crystal	symmetry	measured	method	remark	net spin moment [μB/atom]
PrO(NO3)	Pcca	-	r2SCAN+D4	4f moments left out	0.00
rhombohedral HgP	R-3m	-	r2SCAN	-	0.00
monoclinic HgCd24Be7O32	Cm	-	HSE06	-	0.00
tetragonal Mn3Si4	I4/mmm	-	r2SCAN	the magnetic order is undecided	0.12
PdW7Se16	P1	-	r2SCAN+rVV10	-	0.00
V4GaC3	P63/mmc	-	LDA	-	0.00
Co23Rh24InAs24	Pm	-	r2SCAN	the magnetic order is undecided	0.23
monoclinic BiIn3S6	P2_1/m	-	r2SCAN+rVV10	-	0.00
hexagonal GdRh3B2	P6/mmm	saturation moment per atom = 1.283 μB	r2SCAN+rVV10	-	1.21
orthorhombic La2MoN3	Immm	-	r2SCAN	-	0.00
tohdite (Al5O7(OH))	-	-	r2SCAN	-	0.00
rhombohedral NaYbSe2	R-3m	saturation moment per atom = 0.375 μB (single crystal, in a saturating field, in the basal plane, 0.47 K, high-field magnetization)	r2SCAN+rVV10	-	0.00
SrPd3In2	P6/mmm	-	r2SCAN	-	0.00
orthorhombic Bi2GeO5	Cmc2_1	-	r2SCAN+D4	-	0.00
Ag16Ga7Al8SbS32	I-4	-	r2SCANh	-	0.00
monoclinic Ba2LaNbO6	C2/m	-	r2SCAN	-	0.00